Simulation summary

DFT (PBEsol) run on HgF2 in Fm-3m, -0.8% uniaxial strain along [111] finished: E(ε) − E(0) = -0.040 meV/atom, stress along the uniaxial loading direction (positive for tension) = -0.234 GPa
DFT (PBEsol) run on GeO2 in Fm-3m, No. 225 finished: minimum optical phonon frequency ω_min at the Γ point (imaginary modes negative) = 251.9 cm⁻¹
DFT (r2SCAN) run on hcp Hf finished: mean density of states in a window of roughly ±0.2 eV centred on E_F = 0.670 states/eV per atom, free-carrier plasma energy averaged over all directions = 4.287 eV, intraband plasma energy for polarisation parallel to the basal plane = 4.213 eV, ω_p ∥ c = 4.431 eV, direction-averaged resistivity scaling figure of merit (ρ_0λ) = 14.09 10⁻¹⁶ Ω m², basal-plane ρλ = 15.27 10⁻¹⁶ Ω m²
DFT (PBEsol) run on PdLi2H2 in I4/mmm, No. 139 finished: mean density of states in a window of roughly ±0.2 eV centred on E_F = 0.093 states/eV per atom, free-carrier plasma energy averaged over all directions = 3.386 eV, intraband plasma energy for polarisation parallel to the basal plane = 4.077 eV, ω_p ∥ c = 1.079 eV, direction-averaged resistivity scaling figure of merit (ρ_0λ) = 33.44 10⁻¹⁶ Ω m², basal-plane ρλ = 23.07 10⁻¹⁶ Ω m²
PBEsol+SOC run on monteponite (CdO) finished: mean density of states in a window of roughly ±0.2 eV centred on E_F = 0.047 states/eV per atom
DFT (r2SCAN) run on RuGe2 in I4/mmm, No. 139 finished: formation energy from the elements = 0.11 eV atom⁻¹
hybrid DFT (HSE06) run on delafossite CuRhO2 in R-3m, +0.8% biaxial strain in the (0001) plane finished: computed band gap = 2.24 eV; vs expt.: unstrained CuRhO2 (3-layer polytype, R-3m): band gap 1.9 eV (powder, absorption edge in diffuse reflectance)
DFT (PBEsol) run on BaAuAs in P-6m2, No. 187 finished: Debye temperature derived from elastic moduli = 216.2 K
DFT (PBEsol) run on chalcopyrite GaCuSe2 finished: V/N = 21.5 Å³ per atom; vs expt.: volume 21.76 Å³/atom (293 K, diffraction)
HSE06@PBE run on ZnTe, at 0.5 GPa finished: computed smallest direct gap = 2.255 eV; vs expt.: ZnTe (sphalerite, F-43m) at ambient pressure: band gap 2.2 eV
DFT (r2SCAN) run on Hg2CdLa3 in P-3m1, No. 164 finished: mean density of states in a window of roughly ±0.4 eV centred on E_F = 1.062 states/eV per atom, mixing enthalpy with respect to Pm-3m LaCd and Pm-3m LaHg = 0.775 meV/atom
PBEsol+D3 run on ordered Ga0.5Al0.5P in P3m1, No. 156 finished: V/N = 20.4 Å³ per atom
r2SCAN+D3(BJ) run on c-BN finished: computed smallest direct gap = 9.610 eV; vs expt.: BN (hexagonal (h-BN), P63/mmc): smallest direct gap 6.45 eV (film, doped, 300 K, photocurrent excitation spectroscopy)
WC run on half-Heusler TaFeSb in F-43m finished: formation energy from the elements = -0.35 eV atom⁻¹
LDA (VWN) run on wurtzite AlN in P63mc, +3% biaxial strain in the (0001) plane finished: m_h* (harmonic average over directions) = 0.647 m_e
AM05 run on GaAl3N4 in I-42m, -4.5% biaxial strain in the (100) plane (remark: doubtful) finished: effective mass of electrons = 0.38 m_e